First-principles data

aluminum monophosphide in P-6m2, hexagonal by PET-OMat-S (machine-learned potential) → E − EWZ 496.9 meV per atom
Cu2Al2SbPCl2 in C2, monoclinic, +1.6% isotropic strain within the (100) plane by WC → calculated direct band gap 1.546 eV
GeHf2O6 in C222 by DFT-PBE (remark: doubtful) → hole effective mass (harmonic mean over directions) 2.783 m_0
V2WMoS8 in P-6m2, hexagonal by rev-vdW-DF2 → magnetic moment 0.1 μB/atom
PbHgS2 in R-3m, at 1 GPa by DFT-HSE06 → calculated electronic band gap 0.6 eV
WMoSSe3 in P3m1, trigonal, (0001) biaxial strain, ε∥ = +2%, ε⊥ = 0 by PBE+D3(BJ) → average nearest-neighbor distance 2.504 Å, smallest first-neighbour distance of selenium 2.534 Å, maximum distance from Se to its first-shell neighbors 2.550 Å
TiCo2NiSi2 in Pmc2_1, orthorhombic, ε_[100] = -1.5%, uniaxial by DFT-PBE → electronic density of states near the Fermi level (within about 0.4 eV) 0.669 states/eV per atom
V3Re in P4/mmm, tetragonal, constrained to the Mo3Re lattice by DFT-r2SCAN → average nearest-neighbor distance 2.718 Å, average nearest-neighbor distance at the 8-coordinate V site 2.718 Å
La2NiAlO6 in C2/m, monoclinic by DFT-r2SCAN (remark: doubtful: it includes the strain energy of another functional's geometry) → ΔEf -3.1 eV atom⁻¹
In2Ga3AlN6 in Cm, monoclinic, +1.5% isotropic strain within the (100) plane by MACE-MPA-0 (machine-learned potential) → V/N 13 Å³/atom
Cr6CdGe in Pm-3, +1.6% biaxial strain in the (001) plane by MACE-MPA-0 (machine-learned potential) → V/N 13 Å³/atom
HfTa2Si6 in C222, orthorhombic by PET-OMAD-S (machine-learned potential) → lowest zone-centre optic mode frequency (negative when imaginary) 102.5 1/cm
GaAlN2 in P3m1, trigonal, -1.5% isotropic strain within the (11-20) plane by DFT-PBE (remark: without LO-TO splitting) → highest Γ-point phonon frequency 706 1/cm
RhCo2 in P-3m1, trigonal by vdW-DF-cx → electronic density of states near the Fermi level (within about 0.2 eV) 1.357 states/eV per atom, Fermi velocity averaged over the Fermi surface 3.049 10⁵ m/s, electron spin polarization in an energy window around EF -23.20 %, largest atomic spin magnetic moment 1.692 μB
MnFe in P4/mmm, tetragonal by DFT (LDA) (remark: doubtful; without LO-TO splitting) → highest Γ-point phonon frequency 183 1/cm
yttrium sesquioxide in P2_1/m, monoclinic, +0.75% isotropic strain within the (010) plane by GLLB-SC → CBM effective mass 0.96 m_0
rock-salt lanthanum monoselenide, under 1.5 GPa by DFT-PBE → electronic density of states near the Fermi level (within about 0.2 eV) 0.620 states/eV per atom, Fermi velocity averaged over the Fermi surface 6.624 10⁵ m/s
TiPt2NiSi4 in Pm, monoclinic, under uniaxial strain of +2.25% in the [010] direction, other dimensions fixed by DFT-PBE → electronic density of states near the Fermi level (within about 0.2 eV) 0.575 states/eV per atom, strain-induced change in total energy 4.237 meV per atom, axial stress under uniaxial loading (tensile positive) 3.953 GPa
Ga2AlBAs4 in Cm by DFT-r2SCAN → CBM effective mass 0.28 m_0
cubic perovskite lead(II) titanate by PET-MAD-S 1.6+D3(BJ) (machine-learned potential) → V/N 12 Å³/atom; vs measured: PbTiO3 (P4mm): volume = 12.63 Å³/atom (diffraction)
In5NAs4 in R3m, rhombohedral, under +6.75% shear between [0001] and [1-100] by GFN1-xTB (tight binding) (remark: doubtful: the cells may differ in a second way, such as a distortion that only some of them made, so their differences needn't come from the stated change) → strain-induced change in total energy 1.601 meV per atom, stress in shear 0.584 GPa
chalcopyrite CuAlSe2 in I-42d, +1.5% biaxial strain in the (001) plane by DFT-PBE → V/N 23 Å³/atom; vs measured: unstrained CuAlSe2 (I-42d): volume = 21.54 Å³/atom (diffraction)
Zr2S3Se, sheet, +1.6% biaxial strain in its plane by DFT-HSE06 → calculated direct band gap 1.964 eV
delta′-niobium(III) nitride, under 10 GPa by DFT-PBEsol → electronic density of states near the Fermi level (within about 0.2 eV) 0.194 states/eV per atom, Fermi velocity averaged over the Fermi surface 4.964 10⁵ m/s
fluorite-type plumbous fluoride, +3% isotropic strain within the (111) plane by BLYP → V/N 19 Å³/atom; vs measured: unstrained PbF2 (Fm-3m): volume = 17.46 Å³/atom (diffraction)
Mn2Pb3O8 in C2, monoclinic by PBE+U → largest atomic spin magnetic moment 2.000 μB
CuScF4 in R-3m, rhombohedral by SevenNet-0 (machine-learned potential) → ΔEf -2.8 eV atom⁻¹
Li2V2O3Te3 in R3, on the lattice of Li2Nb2O3Te3 by DFT-PBEsol → electronic density of states near the Fermi level (within about 0.2 eV) 0.407 states/eV per atom, electron spin polarization in an energy window around EF 54.23 %
WMnO4 in Cmmm by SevenNet-0 (machine-learned potential) → V/N 12 Å³/atom; vs measured: WMnO4 (P2/c): volume = 11.58 Å³/atom (diffraction)
hcp scandium in P6_3/mmc, hexagonal, +0.75% isotropic strain within the (10-10) plane by DFT-r2SCAN → lowest zone-centre optic mode frequency (negative when imaginary) 125.6 1/cm
Rb5PI2 in P4/mmm, tetragonal by DFT-PBEsol (remark: without LO-TO splitting) → highest Γ-point phonon frequency 126 1/cm
Na2Ag3Cl5 in C2/m, monoclinic, -1% isotropic strain within the (100) plane by DFT-PBEsol → calculated electronic band gap 1.6 eV